crystal  symmetry  case  functional  remark  volume [Å³ per atom]  experiment
MgAuZn2Se4  I-42m  ε_biax = +1.2% in the (001) plane  DFT (PBEsol)  -  24.0  -
C15 ZrCr2  Fd-3m  -  MACE-MPA-0 (machine-learned potential)  -  15.4  volume = 15.65 Å³/atom (diffraction)
V7Cr  I4/mmm  -  PET-OMat-S (machine-learned potential)  -  13.2  -
ilmenite-type zinc metagermanate  R-3  -  r²SCAN+rVV10  -  9.8  -
NaLuAs2O6  R3  -  DFT (PBEsol)  -  13.2  -
NaK2Cl3  I4/mmm  -  DFT (PBEsol)  -  27.9  -
CaSnN2  I-42d  -  vdW-DF-cx  -  15.5  -
CuTl3P2Te2  P-4m2  -  HISS  -  28.7  -
2H delafossite copper aluminum oxide  -  ε_biax = +1.6% in the (10-10) plane  MACE-MPA-0 (machine-learned potential)  -  10.6  unstrained CuAlO2 (P63/mmc): volume = 9.99 Å³/atom (diffraction)
La2Rh4CuNiB2  I4/mmm  -  DFT (PBEsol)  -  14.8  -
VNb5  Cmmm  P = 7.5 GPa  HISS  doubtful: it relaxed to a cell whose proportions differ from the given one's by over 8%  16.5  -
LiNbO2  P63/mmc  +2% biaxial strain in the (10-10) plane  HSE06 hybrid DFT  -  9.7  unstrained LiNbO2 (P63/mmc): volume = 9.66 Å³/atom (diffraction)
YTeF  C2/m  -  DFT (PBEsol)  -  23.6  -
Ruddlesden–Popper cesium tetrachlorocadmate  I4/mmm  -  r2SCAN meta-GGA  -  33.9  volume = 33.36 Å³/atom (diffraction)
Ti2Pd2GeSi  R3m  ε_biax = -1.2% in the (0001) plane  DFT (PBEsol)  -  16.4  -
BaAsH  R3m  -  DFT (PBEsol)  -  25.1  -
RbTl3In4Se4  Cm  -  HSE06 hybrid DFT  -  32.3  -
PbSn4SeTe4  I4mm  ε_biax = +1% in the (100) plane  MACE-MPA-0 (machine-learned potential)  -  32.8  -
MgTi5  P-6m2  at 10 GPa  MS-PBEl  -  16.6  -
NbNi2  Fmmm  -  r2SCAN meta-GGA  -  13.0  -
In3AlP4  P-4m2  -  r2SCAN meta-GGA  -  24.3  -
Rb2Ga2SeTe3  C2  -  r²SCAN+D3(BJ)+SOC  -  35.1  -
YbIn2Sb2  P-3m1  -  r2SCAN meta-GGA  -  30.9  -
Na3Ag3Sb2  R-3m  +1% uniaxial strain along [0001]  MACE-MPA-0 (machine-learned potential)  -  26.9  -